Calculated properties

- Nb2Te3Se, sheet, on the lattice of Hf2Te3Se: HSEsol computed band gap 0.0 eV
- Lu2GaScO6 (space group P-6m2), +4.5% uniaxial strain along [1-100]: DFT-LDA computed band gap 2.8 eV
- YGe2TaO6 (space group Fm-3m): DFT-LDA computed band gap 1.4 eV
- Si2GeSn (space group P3m1), +1% biaxial strain in the (0001) plane: r2SCANh computed band gap 0.0 eV
- strontium dihydride (space group Fm-3m): r2SCAN meta-GGA computed band gap 1.2 eV
- m-zirconium(IV) oxide, +0.75% biaxial strain in the (001) plane: DFT (PBE) computed band gap 3.6 eV [expt.: unstrained ZrO2 (P21/c): band gap 5.5 eV]
- MnCoNi6 (space group P4/mmm), -3% uniaxial strain along [001]: DFT (PBE) computed band gap 0.0 eV
- Zr2WTiO8 (space group Pm): LDA+U computed band gap 0.0 eV
- GeSiS4 (space group I-4), -1.5% uniaxial strain along [001]: GW (G₀W₀@PBE) computed band gap 3.9 eV
- BaCaHf2O6 (space group Fm-3m): DFT (PBE) computed band gap 3.6 eV
- YGaAl4N6 (space group Cm), +4.5% biaxial strain in the (100) plane: DFT (PBEsol) computed band gap 2.3 eV
- HfZr3O8 (space group Cmmm), at 6 GPa: DFT (PBEsol) computed band gap 3.4 eV
- K2NiO2 (space group I4/mmm), -1.2% biaxial strain in the (001) plane: PW91 computed band gap 0.8 eV
- K2BaGeO4 (space group I-4), at 6 GPa: HSE06@PBE computed band gap 5.1 eV
- Pb5S3Se2 (space group R-3m), +4.5% biaxial strain in the (0001) plane: DFT (PBE) computed band gap 0.0 eV
- CaZrO3 (space group Cm), -2.4% biaxial strain in the (010) plane: DFT (PBE) computed band gap 3.2 eV